Calculations on MgSnO3 (P21/m) (-2.4% uniaxial strain along [010]) with HSE yield a lattice constant a of 5.430 Å, a b-axis lattice constant of 3.158 Å, a unit-cell parameter c of 7.873 Å, a D_calc of 4.927 g/cm³, a nearest-neighbor distance averaged over all atoms of 1.995 Å and a min. Sn–1NN distance of 2.004 Å.

With vdW-DF2, we obtain for ZnLiCl3 (Cmc2_1) a volume of 23 Å^3/atom.

With GGA-PBEsol, we obtain for Mg2Y (Fd-3m) a volume of 25 Å^3/atom. Measurements on Mg2Y (P63/mmc) find a volume of 25.47 Å³/atom (diffraction).

With PBE0, we obtain for CaRbCsH4 (I4mm) (applied [100]–[001] shear of +1.5%) a calculated band gap E_g of 4.9 eV.

With GGA-PBEsol, we obtain for Mo8Ta (I4/mmm) (applied [001]–[100] shear of +0.75%) a calculated band gap E_g of 0.0 eV.

With BEEF-vdW, we obtain for Nb4CN3 (P2/m) a calculated band gap E_g of 0.0 eV.

Calculations on NbLuO4 (Pban) with HSE yield a ΔE_f of -3.2 eV atom⁻¹.

Calculations on geikielite (TiMgO3) (R-3) (-4.5% [0001] uniaxial strain) with vdW-DF-cx yield a volume of 10 Å^3/atom. When unstrained TiMgO3 (R-3) is measured, the volume is 10.26 Å³/atom (diffraction).

With PET-OMat-S (machine-learned potential), we obtain for Zn4MoZr (F-43m) (+0.5% (111) biaxial strain) a volume of 15 Å^3/atom.

With GGA-PBEsol, we obtain for ZnAg2GeS3Te (Cm) (lattice fixed to that of Ag2ZnSnS3Te) a min. optical phonon freq. at Γ (imag. as negative) of 46.19 cm-1.

Calculations on epsilon-InAu3 (+1.5% equibiaxial strain in (001), other strain components zero) with r²SCAN yield a min. optical phonon freq. at Γ (imag. as negative) of 35.40 cm-1.

Calculations on CoFeB2 (Imm2) with GGA-PBEsol yield an aggregate shear-wave velocity V_S of 4.011 km s⁻¹ and a Debye temperature Θ_D from the average sound velocity of 662.1 K.

With rVV10, we obtain for Ga2TeS (P6_3mc) (+0.8% (0001) biaxial strain) a min. optical phonon freq. at Γ (imag. as negative) of 17.13 cm-1.

Calculations on MoTaSi (Ima2) with GGA-PBEsol yield an intrinsic resistivity at 300 K of 54 μΩ cm.

With r²SCAN, we obtain for TiPdNi2Ge2 (P4mm) a D_calc of 8.338 g/cm³, a nearest-neighbor distance averaged over all atoms of 2.436 Å, a lattice constant a of 3.658 Å, a unit-cell parameter c of 6.206 Å and an average distance from the Ti site to its 9 nearest neighbors of 2.691 Å.

With GGA-PBEsol, we obtain for Be2SrPAs (I4mm) an elastic stiffness constant C13 of 36.59 GPa, an elastic stiffness constant C33 of 122.8 GPa, an elastic stiffness constant C44 of 24.91 GPa, a VRH Poisson's ratio of 0.275, a speed of sound (longitudinal, polycrystalline) of 5.431 km s⁻¹ and an aggregate shear-wave velocity V_S of 3.026 km s⁻¹.